Nb3Ge2 (space group P4/mbm)
functional: PBEsol
formation energy from the elements: -0.50 eV atom⁻¹

YOS (space group Cmce)
functional: r2SCAN
atomic volume: 16.6 Å^3/atom

Tm₇IrS₅ (space group Cmc2₁)
functional: r2SCAN
formation energy from the elements: -1.92 eV atom⁻¹

Mg2Ga2Te5 (space group P-3m1)
functional: HSE06+D3
calculated E_gap: 0.87 eV

CePd₂As₂ (space group I4/mmm)
functional: r2SCAN
crystal density: 8.67 g cm⁻³
E_hull (compound itself excluded from the hull): 25 meV atom⁻¹
atomization energy per atom: 4.52 eV atom⁻¹
Fermi-level density of states: 0.37 per eV per atom

GeSb₄S₈ (space group F4̄3m)
functional: r2SCAN+rVV10
formation energy from the elements: -0.28 eV atom⁻¹

Ta₂V₃Si₃ (space group Ibam), (231)-oriented surface
functional: r2SCAN
E_vac − E_F: 4.27 eV

SrNi₂As₂ (space group I4/mmm), (102)-oriented surface, spin-paired calculation
functional: r2SCAN+rVV10
E_vac − E_F: 4.08 eV

Ti₃GaO (space group Pm3̄m)
functional: r2SCAN
crystal density: 5.52 g cm⁻³
E_hull (compound itself excluded from the hull): 123 meV atom⁻¹
atomization energy per atom: 5.28 eV atom⁻¹
Fermi-level density of states: 0.73 per eV per atom

cobalt carbodiimide (space group P6₃/mmc), silicon interstitial (Siᵢ)
functional: r2SCAN
change in cell volume induced by one extra silicon atom: 12.0 Å^3
total magnetic moment of the cell with one extra Si atom relative to the pristine cell: 4 Bohr magnetons

CaNi₃Al₂ (space group P6/mmm)
functional: r2SCAN+rVV10
shear modulus μ: 68 GPa
Young's modulus of elasticity: 171 GPa

strontium magnesium tungstate (space group C2/m), (111)-oriented surface
functional: r2SCAN
specific surface energy: 1.23 J/m2

Mn2TaSe6 (space group C2/m), neutral Ta vacancy, Ta-rich
functional: r2SCAN
E_form: 3.75 eV

Ti₅Se₄ (space group I4/m), (110)-oriented surface
functional: r2SCAN
remark: on (110), next to Ti
kinetic barrier to dissociation of surface-bound H₂ with the r2SCAN meta-GGA: 0.69 eV
r2SCAN activation energy for H₂ dissociation from the gas phase: 0.486 eV
energy of dissociatively adsorbed H₂ with adjacent fragments, using the r²SCAN functional: 0.30 eV
DFT-r2SCAN transition-state energy for bond cleavage in H₂: 0.49 eV

FeCo₄Al (space group P4/nmm)
functional: r2SCAN
crystal density: 7.77 g cm⁻³
E_hull (compound itself excluded from the hull): 21 meV atom⁻¹
atomization energy per atom: 4.77 eV atom⁻¹
Fermi-level density of states: 0.60 per eV per atom

Ga7AlAs8 (space group F-43m)
functional: HSE06
formation energy from the elements: -0.47 eV atom⁻¹

UHf3N4 (space group R-3m), (01-18) surface
functional: r2SCAN
specific surface energy: 1.66 J/m2

gittinsite (CaZrSi₂O₇)
functional: r2SCAN+rVV10
atomic volume: 12.3 Å^3/atom
lab value: volume 12.38 Å³/atom (diffraction)

Ca₂Bi₂Se₅ (space group P3̄m1), (0001)-oriented surface
functional: r2SCAN
VBM depth below vacuum: 6.33 eV

Ba₂La₄CuPtO₁₀ (space group Cmmm)
functional: r2SCAN
remark: the magnetic order is undecided
net magnetization: 0.06 μ_B/atom

tetragonal spinel LiZnNbO4 (space group P4322)
functional: HSE06
calculated E_gap: 4.59 eV

Sr₆ZrO₈ (space group Fm3̄m)
functional: r2SCAN
calculated E_gap: 4.33 eV

VIr₂Al₈ (space group Immm)
functional: r2SCAN
formation energy from the elements: -0.63 eV atom⁻¹

Hf₅NiPb₃ (space group P6₃/mcm)
functional: r2SCAN+rVV10
crystal density: 13.93 g cm⁻³
E_hull (compound itself excluded from the hull): 7 meV atom⁻¹
atomization energy per atom: 5.53 eV atom⁻¹
Fermi-level density of states: 0.79 per eV per atom

h-TiAl₂
functional: r2SCAN
bulk elastic modulus: 118 GPa

full-Heusler Fe2NbGa (space group Fm-3m)
functional: r2SCAN
maximum local moment m_max: 2.21 Bohr magnetons
μ_0M: 0.00 T
absolute DOS spin polarization at E_F: 0.00 %
lowest energy among non-FM spin configurations, referenced to FM: -194 meV per magnetic atom

SrInReO₆ (space group P3̄1c), (0001)-oriented surface
functional: r2SCAN
specific surface energy: 0.65 J/m2

Co₃Pd₅ (space group P4/mmm), (001)-oriented surface
functional: RPBE
specific surface energy: 1.14 J/m2

Nb₆Cu₇ (space group R3̄m)
functional: r2SCAN
calculated E_gap: 0.00 eV

Ba3Sc4O9 (space group R-3), (02-27) surface
functional: r2SCAN
specific surface energy: 1.14 J/m2

Dy₃Sc₂Te₇ (space group C2/m)
functional: r2SCAN
crystal density: 6.73 g cm⁻³
E_hull (compound itself excluded from the hull): 53 meV atom⁻¹
Fermi-level density of states: 0.25 per eV per atom

Ba₂GdO₄ (space group I4/mmm)
functional: r2SCAN
maximum local moment m_max: 6.64 Bohr magnetons
μ_0M: 0.54 T
absolute DOS spin polarization at E_F: 100 %
lowest energy among non-FM spin configurations, referenced to FM: 16 meV per magnetic atom